DFT results

1. Li$_2$NiZrO$_4$ (C2/m, monoclinic), -2.4% axial strain in the [010] direction: DFT (LDA) largest spin moment on one atom 1.493 μB
2. ZrPtSi (F-43m): DFT-PBEsol calculated smallest direct gap 1.872 eV
3. cubic K$_2$SiF$_6$, +1.5% axial strain in the [111] direction: DFT-r2SCAN calculated band gap 8.56 eV; vs expt.: unstrained K2SiF6 (Fm-3m): optical gap = 9.6 eV (powder, 7.3 K, exciton peak in synchrotron VUV luminescence excitation spectrum)
4. L10 NiFe (P4/mmm, tetragonal), under biaxial strain of +2% in the (001) plane, other dimensions fixed: DFT (LDA) net moment 1.60 μB/atom; vs expt.: unstrained Fe0.5Ni0.5 (alloy, Fm-3m): saturation moment per atom = 1.56 μB (single crystal, 300 K, disordered, volume magnetization)
5. ordered Ge$_{0.5}$Si$_{0.5}$O$_2$ (Cmmm, orthorhombic), -1% axial strain in the [001] direction: HSE06@PBE calculated band gap 5.01 eV
6. Ca4ZnO5 (I4/mmm), -0.8% uniaxial strain along [001]: DFT-PBE mean transverse strain 0.210 %
7. ordered Ge$_{1.5}$Si$_{1.5}$N$_4$ (Imm2, orthorhombic), +2.25% axial strain in the [100] direction: DFT-PBE lattice constant a 5.810 Å, lattice constant b 5.714 Å, lattice constant c 7.979 Å, density 5.193 g/cm³, mean distance to the nearest neighbour 1.876 Å, shortest distance from N to its first shell of neighbours 1.825 Å
8. Pd3P2S8 (P-3m1), -1% biaxial strain in the (0001) plane: DFT-r2SCAN calculated band gap 1.62 eV; vs expt.: unstrained Pd3P2S8 (trigonal, P-3m1): optical gap = 2.2 eV (approximate)
9. ordered Ge$_{0.25}$Si$_{0.75}$O$_2$ (C2, monoclinic), (001) in-plane biaxial strain of +1.2%: DFT-PBEsol hole mass (harmonic mean over directions) 2.329 m_e, energy relative to the unstrained cell 0.184 meV/atom, mean in-plane stress, positive in tension 0.575 GPa
10. Rb$_2$SrV$_2$O$_7$ (I4/mmm, tetragonal): PBE+U largest spin moment on one atom 0.000 μB
11. GaB$_3$N$_2$As$_2$ (Pmm2, orthorhombic): rev-vdW-DF2 calculated band gap 0.28 eV
12. PdTe$_2$ (P$\bar{3}$m1, trigonal), (0001) in-plane biaxial strain of +1.6%: MACE-MPA-0 (machine-learned potential) energy relative to the unstrained cell 3.942 meV/atom, mean in-plane stress, positive in tension 1.538 GPa
13. ordered W$_{0.5}$Mo$_{0.5}$O$_3$ (P2$_1$/m, monoclinic), (001) in-plane biaxial strain of +0.75%: rev-vdW-DF2 longest distance from W to its first shell of neighbours 2.066 Å, strain normal to the (001) plane -1.133 %
14. ordered Sn$_{0.75}$Si$_{0.25}$ (P3m1, trigonal), (0001) in-plane biaxial strain of -1%: GFN1-xTB (tight binding) energy relative to the unstrained cell 1.399 meV/atom, mean in-plane stress, positive in tension -0.438 GPa
15. AlGa4In2ScSe12 (P1), +1.5% (010) biaxial strain, out-of-plane dimension fixed: DFT-PBE (remark: doubtful: it includes the strain energy of another functional's geometry) energy relative to the unstrained cell -10.81 meV/atom
16. CsGdF4 (Pnma): PBE+U net moment 1.17 μB/atom
17. In$_3$PAs$_2$ (I$\bar{4}$m2, tetragonal): DFT (LDA) volume 26.7 Å³/atom
18. BaAl$_2$SnO$_6$ (P4/mmm, tetragonal): DFT-PBEsol energy of formation -2.29 eV/atom
19. SnSSe, two-dimensional (2D) nanosheet: DFT-PBE (remark: doubtful) ionization energy 6.41 eV
20. ordered HgSe$_{0.5}$Te$_{0.5}$ (P3m1, trigonal), -1.2% axial strain in the [11$\bar{2}$0] direction: DFT-PBEsol energy relative to the unstrained cell 0.481 meV/atom, uniaxial stress, positive in tension -0.416 GPa
21. PtS$_2$, two-dimensional (2D) nanosheet: DFT-HSE06 electron affinity 4.43 eV
22. half-Heusler TbNiSb (F$\bar{4}$3m, cubic): DFT-PBEsol (remark: doubtful) energy of formation -0.90 eV/atom
23. Pb2ZrTiO6 (P4mm), -2.4% biaxial strain in the (100) plane: DFT-PBE lattice constant c 8.697 Å, density 7.787 g/cm³, mean distance to the nearest neighbour 2.066 Å, shortest distance from Pb to its first shell of neighbours 2.488 Å, longest distance from Pb to its first shell of neighbours 2.554 Å, strain normal to the (100) plane 1.883 %
24. TiNiAl (Amm2, orthorhombic): DFT (LDA) longest distance from Ni to its first shell of neighbours 2.807 Å